First-principles data

rigid-ion Morse (force field) run on ZrO2 in P42/nmc, at 2.5 GPa (remark: doubtful: this method may have relaxed the cell to another structure than the given one) finished: frequency of the lowest Γ-point optical mode (negative values denote imaginary frequencies) = 447.0 1/cm
r2SCAN meta-GGA run on Ba2BiTaO6 in P4/mmm, at 5 GPa finished: unit cell dimension a = 4.243 Å, c = 8.515 Å, volumetric mass density = 8.240 g/cm^3, ⟨d_NN⟩ = 2.233 Å, minimum first-shell distance around Bi = 2.121 Å, d_max from Bi to its first coordination shell = 2.341 Å
DFT (PBE) run on Pd₇Al₂Ga₂ in P6̄m2 finished: calculated electronic band gap = 0.00 eV
r2SCAN meta-GGA run on EuHfO₂Cl₂ in P4mm (remark: doubtful) finished: DOS within ~0.2 eV of E_F = 0.458 states/eV per atom, spin polarization around the Fermi energy = 77.15 %
DFT (PBEsol) run on ordered HgS₀.₅Se₀.₅ in R3m finished: elastic constant C44 = 12.64 GPa, Voigt-Reuss-Hill Poisson ratio ν_VRH = 0.377, longitudinal acoustic velocity (polycrystalline average) = 3.098 km/s, transverse wave speed c_T in a polycrystalline solid = 1.377 km/s, Debye temperature derived from elastic moduli = 153.7 K
PW91 run on Co₃Pt₂Ni₃ in P4̄m2 finished: magnetic moment per atom = 1.03 μ_B/atom
MACE-MPA-0 (machine-learned potential) run on MgZn₂O₃ in Imm2, pressure: 15 GPa finished: V/N = 11.2 Å³/atom
MACE-MPA-0 (machine-learned potential) run on Fe2PtPd in P4/mmm finished: elastic constant C44 = 99.74 GPa, Voigt-Reuss-Hill Poisson ratio ν_VRH = 0.310, longitudinal acoustic velocity (polycrystalline average) = 4.832 km/s, transverse wave speed c_T in a polycrystalline solid = 2.536 km/s, Debye temperature derived from elastic moduli = 349.9 K
DFT (PBE) run on RuWO₅ in I4mm finished: magnetic moment per atom = 0.15 μ_B/atom
AM05 run on YTaO4 in P-4m2, at 4 GPa finished: calculated direct band gap = 2.811 eV [lab value: YTaO4 (C2/c) at ambient pressure: optical gap 5.0 eV (single crystal, absorption edge from Tauc plots of polarized transmittance)]
PBE+D3(BJ) run on indium nitride (InN) finished: bulk modulus = 128 GPa [lab value: bulk modulus 125 GPa (wurtzite, X-ray diffraction)]
DFT (PBEsol) run on rock-salt chromium nitride (remark: not the ground state) finished: Debye temperature derived from elastic moduli = 639.6 K
DFT (PBE) run on Y₃CrB₇ in Cmcm finished: maximum spin magnetic moment on a single atom = 1.090 Bohr magnetons
PET-MAD-S 1.6 (machine-learned potential) run on LiLaPbP₂ in Pmmm finished: formation energy per atom = -0.83 eV per atom
PET-OMat-S (machine-learned potential) run on Co3O4 in Fd-3m, +1.6% biaxial strain in the (111) plane finished: E(ε) − E(0) = 5.351 meV per atom, ⟨σ_∥⟩ (tension positive) = 5.497 GPa
SevenNet-0 (machine-learned potential) run on Na₂PO₈Br in P3 (remark: without LO-TO splitting) finished: highest optical phonon frequency at Γ = 985 1/cm
DFT (PBE) run on tantalum carbide (TaC) in P3m1, pressure: 4.5 GPa finished: unit cell dimension a = 3.451 Å, volumetric mass density = 11.61 g/cm^3, ⟨d_NN⟩ = 2.070 Å, mean distance d_avg of the 4 nearest atoms from the Ta site = 2.079 Å [lab value: TaC (cubic, Fm-3m) at ambient pressure: density 14.5 g/cm³ (293 K)]
AM05 run on CuGaBTe₄ in I4̄, -2% [001] uniaxial strain finished: V/N = 25.7 Å³/atom
MACE-MPA-0 (machine-learned potential) run on MgCu2-type ThRu₂ finished: shear modulus (VRH average) = 12.66 GPa, E_VRH = 37.10 GPa, elastic constant C11 = 193.6 GPa, elastic constant C12 = 168.3 GPa, elastic constant C44 = 12.67 GPa, Voigt-Reuss-Hill Poisson ratio ν_VRH = 0.465
DFT (PBEsol) run on PtSe2, sheet, +4% uniaxial strain in its plane, at right angles to a shortest lattice vector, other dimensions held finished: E(ε) − E(0) = 14.10 meV per atom, uniaxial membrane stress (negative in compression) = 2.884 N/m
SevenNet-0 (machine-learned potential) run on Sc2PbHfO6 in P4/mmm (remark: without LO-TO splitting) finished: highest optical phonon frequency at Γ = 849 1/cm
rev-vdW-DF2 run on ordered As₂Se₀.₅S₀.₅ in Pc, pressure: 1 GPa finished: calculated electronic band gap = 0.00 eV
DFT (PBE) run on LaGaIn2O6 in R3 finished: frequency of the lowest Γ-point optical mode (negative values denote imaginary frequencies) = 113.1 1/cm
DFT (PBE) run on BeZnO₂ in P3m1, biaxial ε_∥ = -0.75%, (0001) plane finished: unit cell dimension a = 2.949 Å, c = 5.032 Å, volumetric mass density = 4.661 g/cm^3, ⟨d_NN⟩ = 1.729 Å, minimum first-shell distance around Be = 1.594 Å, d_max from Be to its first coordination shell = 1.784 Å